Task: estimate the TM result for Ni2Ge (dinickel germanide) in P63/mmc, #194.
Answer: density of states N(E) averaged over approximately EF ± 0.4 eV 0.577 states/eV per atom

Q: What does DFT (PBEsol) give for a (101) slab of In2BaTe4 in P4/nbm, #125 (8.1 Å film)?
A: The calculated Eg (direct) is 1.081 eV.

Task: estimate the HSE06 hybrid DFT result for Sn at the Ru position in ordered RuCl2.5I0.5 in Amm2, #38 (1 in 8) (remark: doubtful: a missing or small moment may come from starting with too little spin, or none).
Answer: density of states N(E) averaged over approximately EF ± 0.4 eV 0.429 states/eV per atom

Q: What does HSE06 hybrid DFT give for a (100) slab of Au5Ta in C2/m, #12 (11.9 Å film)?
A: The calculated VBM–CBM gap is 0.00 eV.

In the lab, Ni2KSe2 (I4/mmm) shows a band gap of 0 eV (metallic, no gap).
Task: estimate the HSE06 hybrid DFT result for Ni2KSe2 in I4/mmm, #139 (remark: doubtful: it relaxed to a cell whose proportions differ from the given one's by over 8%).
Answer: calculated VBM–CBM gap 0.00 eV

Task: estimate the HSE06 hybrid DFT result for the (11-20) surface of AgAlSe2 in R-3m (5.6 Å film).
Answer: specific surface energy 0.39 J/m^2

Q: What does HSE06 hybrid DFT give for Ti at the Hf position in a sheet of HfS2 (hafnium(IV) sulfide) (6.25% Ti)?
A: The CBM depth below vacuum is 5.02 eV.

Task: estimate the DFT (PBEsol) result for the (10-10) surface of NiSn in P63/mmc (13.6 Å film).
Answer: work function 4.23 eV